DFT results

VHf3CN3 (Amm2, orthorhombic), without spin polarization; WC; density of states within about 0.4 eV of the Fermi level 0.409 states/eV per atom
Ru6NbTa (P4/mmm, tetragonal); DFT (PBEsol); lowest optical phonon at the zone centre (negative if imaginary) 112.6 cm⁻¹
In3Ag (P4/mmm, tetragonal); DFT (r2SCAN); energy of formation 0.0 eV/atom
spinel VMg2O4, ferromagnetic configuration; LAK; spin polarisation near the Fermi level 100 %; largest spin moment on one atom 1.039 μB
MgTe (magnesium telluride) (F-43m, cubic); DFT (PBE); volume 34 Å³/atom; vs experiment: MgTe (P63mc): volume = 32.42 Å³/atom (diffraction)
TaZrGe2 (Pmmm, orthorhombic); DFT (PBE); energy of formation -0.3 eV/atom
hcp Pt (P63/mmc), +3% biaxial strain in the (0001) plane; DFT (PBEsol); lowest optical phonon at the zone centre (negative if imaginary) 41.44 cm⁻¹
alpha-Ga2O3 (R-3c), +0.75% uniaxial strain along [1-100]; HSE06@PBE; calculated band gap 4.4 eV; vs experiment: unstrained Ga2O3 (α, corundum, R-3c): band gap = 5.1 eV